DFT results

| Compound | Space group | Case | Functional | Remark | Volume [Å3/atom] | measured |
|---|---|---|---|---|---|---|
| tetragonal TiNiSi2 | P4/mmm, #123 | (001) biaxial strain, ε = +1.5% | PET-OMat-S (machine-learned potential) | - | 13 | - |
| orthorhombic SnGe2O6 | C222, #21 | - | MACE-MPA-0+D3(BJ) (machine-learned potential) | - | 18 | - |
| trigonal HfZrNbN3 | P-3m1, #164 | (0001) biaxial strain, ε = +1.5% | DFT-PBEsol | - | 11 | - |
| Zn3S2Se | P3m1 | -1.2% biaxial strain in the (11-20) plane | DFT-PBE | - | 21 | - |
| orthorhombic TiWCu3Ni3 | Pmm2, #25 | - | DFT-PBE | - | 13 | - |
| monoclinic HfTiCl8 | P2, #3 | - | PBE+D3(BJ) | - | 26 | - |
| rhombohedral BaCaF4 | R-3m, #166 | (0001) biaxial strain, ε = +2% | DFT-PBE | - | 18 | - |
| GaAl | R-3m | -3% biaxial strain in the (10-10) plane | DFT (LDA) | - | 16 | - |
| Hf2Al3C4 | P63/mmc | - | PET-MAD-S 1.6 (machine-learned potential) | - | 12 | - |
| orthorhombic ZrTaTi2Si4 | Pmmm, #47 | - | DFT-PBEsol | - | 15 | - |
| monoclinic Si2GeN4 | P2_1/m, #11 | (100) biaxial strain, ε = +1.2% | PET-OMat-S (machine-learned potential) | - | 11 | - |
| cubic Ta2MoHg | Fm-3m, #225 | - | DFT (r2SCAN) | - | 18 | - |
| Ba4Sb3 | I-43d | - | MACE-MPA-0 (machine-learned potential) | - | 43 | - |
| monoclinic HfTiSi2 | P2_1/m, #11 | uniaxial strain ∥ [001]: -0.8% | DFT-PBEsol | - | 16 | - |
| BeO | F-43m | +1.6% biaxial strain in the (111) plane | Tersoff (force field) | - | 8 | unstrained BeO (P63mc): volume 6.90 Å³/atom (diffraction) |
| AlB3As4 | Imm2 | at 1.5 GPa | rev-vdW-DF2 | - | 16 | - |
| cubic iridium triantimonide (IrSb3) | Im-3, #204 | uniaxial strain ∥ [111]: +1.6% | DFT (r2SCAN) | - | 26 | unstrained IrSb3 (Im-3): volume 24.76 Å³/atom (diffraction) |
| 2H-gallium(II) sulfide | - | - | r2SCAN+D4 | - | 22 | volume 21.57 Å³/atom (diffraction) |
| trigonal Ti2NiCN2 | P3m1, #156 | - | DFT-PBEsol | - | 10 | - |
| rhombohedral Ge3Si | R-3m, #166 | (0001) biaxial strain, ε = +0.5% | GFN1-xTB (tight binding) | - | 24 | - |
| rhombohedral VZrCN | R3m, #160 | - | PET-OMAD-S (machine-learned potential) | - | 10 | - |
| SnGe2HfO8 | Cmm2 | - | PET-MAD-S 1.6 (machine-learned potential) | - | 11 | - |
| wurtzite cadmium selenide | P6_3mc, #186 | uniaxial strain ∥ [0001]: +3% | DFT-PBE | - | 30 | unstrained CdSe (P63mc): volume 28.05 Å³/atom (diffraction) |
| cubic MgIn3 | Pm-3m, #221 | - | DFT-PBEsol | - | 24 | - |
| trigonal Al2PSb | P3m1, #156 | at 3 gigapascals | DFT (LDA) | - | 23 | - |
| SiO2 | C2221 | - | non-SCC DFTB (tight binding) | - | 14 | volume 15.08 Å³/atom (diffraction) |
| rhombohedral Ge2STe | R3m, #160 | (10-10) biaxial strain, ε = +1.5% | DFT-PBE | - | 25 | - |
| cubic MgPb2TeO6 | - | - | LAK | - | 13 | volume 12.79 Å³/atom (diffraction) |
| Ba2ScNbO6 | P4/mmm | - | DFT (r2SCAN) | - | 14 | - |
| orthorhombic sodium hydroxide (NaOH) | Pbcm, #57 | (010) biaxial strain, ε = +1.5% | DFT-PBEsol | - | 10 | unstrained NaOH (P21/m): volume 10.98 Å³/atom (diffraction) |
| orthorhombic Ti2CoNi3Si6 | Amm2, #38 | uniaxial strain ∥ [001]: +2% | MACE-MPA-0 (machine-learned potential) | doubtful: it relaxed to a cell whose proportions differ from the given one's by over 8% | 14 | - |
| tetragonal La2FeAlO6 | P4/mmm, #123 | - | CHGNet 0.3.0 (machine-learned potential) | - | 12 | - |